DFT results

WSeTe, two-dimensional (2D) nanosheet, +2.4% biaxial strain in its plane
functional: MACE-MPA-0 (machine-learned potential)
remark: without LO-TO splitting
highest zone-center phonon: 253 cm⁻¹

tetragonal In3PSb2 (I-4m2)
functional: SevenNet-0 (machine-learned potential)
elastic constant C44: 15.23 GPa
Poisson's ratio (Hill average): 0.357
Vickers hardness (empirical estimate): 1.901 GPa
longitudinal speed of sound in a polycrystal: 3.301 km/s
transverse speed of sound in a polycrystal: 1.556 km/s
elastic Debye temperature: 162.6 K

monoclinic AlCu2ScO4 (C2/m)
functional: GGA-PBEsol
lowest optical phonon at the zone centre (negative if imaginary): 91.93 cm⁻¹
mean electronic relative permittivity: 5.977
long-wavelength refractive index (mean over directions): 2.445

hexagonal Sn2W (P6222)
functional: r²SCAN
volume: 19.4 Å³ per atom

trigonal GaIn3Se3S (P3m1), -1% biaxial strain in the (0001) plane
functional: r2SCAN+D3(BJ)
strain normal to the (0001) plane: 0.618 %

rocksalt germanium(II) telluride
functional: r²SCAN
Poisson's ratio (Hill average): 0.164
longitudinal speed of sound in a polycrystal: 4.224 km/s
transverse speed of sound in a polycrystal: 2.678 km/s
elastic Debye temperature: 293.7 K
measured: GeTe (R3m): longitudinal speed of sound 3437 m/s, transverse speed of sound 1.8 km/s (polycrystal, resonant ultrasound spectroscopy); GeTe (rhombohedral, R3m): Poisson's ratio 0.25 (ceramic, 300 K, derived from ultrasonic sound velocities), Debye temperature 215.3 K (ceramic, 300 K, from elastic constants, derived from ultrasonic sound velocities)

monoclinic PbSn7O8 (Cm)
functional: rev-vdW-DF2
mean distance from the Pb site to its 2 nearest neighbours: 2.310 Å

monoclinic ordered Zr0.25Hf0.75O2 (P2/m)
functional: GGA-PBEsol
density: 8.398 g/cm³
mean distance to the nearest neighbour: 2.077 Å
lattice constant a: 4.822 Å
lattice constant b: 3.209 Å
lattice constant c: 9.645 Å
β of the conventional cell: 90.06 °

monoclinic ordered Mg0.2Zn0.8O (Cm), +2% biaxial strain in the (100) plane, other dimensions held
functional: GGA-PBE
mean distance to the nearest neighbour: 2.021 Å
shortest distance from O to its first shell of neighbours: 2.008 Å
longest distance from O to its first shell of neighbours: 2.038 Å

Sn4Se3STe4, two-dimensional (2D) nanosheet, -1% biaxial strain in its plane
functional: GGA-PBE
mean distance to the nearest neighbour: 2.779 Å
height between the outermost atoms: 3.443 Å
shortest distance from Sn to its first shell of neighbours: 2.652 Å
longest distance from Sn to its first shell of neighbours: 2.938 Å

trigonal ordered CdS0.75Se0.25 (P3m1)
functional: PET-OMat-S+D3(BJ) (machine-learned potential)
volume: 26.0 Å³ per atom

cubic NbSrO3 (Pm-3m), on the lattice of SrFeO3
functional: GGA-PBE
bulk modulus: 344 GPa

anti-Ruddlesden-Popper Ca4Sb2O
functional: GGA-PBE
formation energy: -1.63 eV per atom

rhombohedral AlYN2 (R-3m)
functional: DFT-LDA
computed smallest direct gap: 2.005 eV

cubic RhLiO2 (Fd-3m)
functional: revPBE
lowest optical phonon at the zone centre (negative if imaginary): 166.0 cm⁻¹

orthorhombic Zr4CN3 (Pmmm)
functional: GGA-PBEsol
formation energy: -1.74 eV per atom

fluorite-type cobalt disilicide, -1% biaxial strain in the (001) plane
functional: GGA-PBE
density of states within about 0.2 eV of the Fermi level: 0.338 states/eV per atom
mean Fermi velocity: 7.527 10⁵ m/s

W3Ni (Pm-3m)
functional: r²SCAN
density of states within about 0.2 eV of the Fermi level: 0.751 states/eV per atom

NiCuO4, two-dimensional (2D) nanosheet
functional: DFT-LDA
remark: doubtful
work function: 8.00 eV

β-dimagnesium silicide
functional: GGA-PBE
volume: 21.4 Å³ per atom
measured: volume 21.22 Å³/atom (diffraction)

hexagonal GaFeMg4O7 (P63/mmc)
functional: r²SCAN
largest spin moment on one atom: 4.180 μB

trigonal gallium antimonate (P3121)
functional: DFT-LDA
remark: doubtful
hole mass (harmonic mean over directions): 3.500 m_e

CuGaO2 (P3m1)
functional: SevenNet-l3i5 (machine-learned potential)
elastic constant C44: 15.20 GPa

monoclinic PbBaN2C2S2Cl2 (Pm), -1.6% uniaxial strain along [010]
functional: GGA-PBEsol
remark: doubtful
hole mass (harmonic mean over directions): 0.972 m_e

rhombohedral Sn2NiPtZr2 (R3m), +3% uniaxial strain along [1-100]
functional: PET-MAD-S 1.6 (machine-learned potential)
energy relative to the unstrained cell: 8.265 meV/atom
uniaxial stress, positive in tension: 4.267 GPa

trigonal Zn3S2Se (P3m1), +4.5% biaxial strain in the (0001) plane
functional: PET-OMAD-S (machine-learned potential)
energy relative to the unstrained cell: 34.28 meV/atom
mean in-plane stress, positive in tension: 5.675 GPa

trigonal Mg3Se2Te (P3m1), -1.5% biaxial strain in the (0001) plane
functional: revPBE
computed band gap: 1.77 eV

Ge3S2Te3Se, two-dimensional (2D) nanosheet, on the lattice of Sn3S2Te3Se
functional: PW91
remark: doubtful
work function: 5.59 eV

trigonal Pt3Ti2Se10 (P-3m1), +2.4% biaxial strain in the (0001) plane
functional: PBE+D3(BJ)
lattice constant a: 3.764 Å
lattice constant c: 25.70 Å
density: 7.745 g/cm³
mean distance to the nearest neighbour: 2.554 Å
shortest distance from Se to its first shell of neighbours: 2.519 Å
longest distance from Se to its first shell of neighbours: 2.616 Å

tetragonal Ga8CoY2 (P4/mmm), +2% uniaxial strain along [001]
functional: r²SCAN
density of states within about 0.4 eV of the Fermi level: 0.327 states/eV per atom
energy relative to the unstrained cell: 3.148 meV/atom
uniaxial stress, positive in tension: 2.909 GPa

trigonal Zn5NiO6 (P3m1), -1% biaxial strain in the (0001) plane
functional: GGA-PBEsol
remark: doubtful
density of states within about 0.4 eV of the Fermi level: 0.180 states/eV per atom
largest spin moment on one atom: 1.526 μB
energy relative to the unstrained cell: 1.361 meV/atom

trigonal NiMnPI (P3m1)
functional: PET-OMat-S (machine-learned potential)
volume: 18.6 Å³ per atom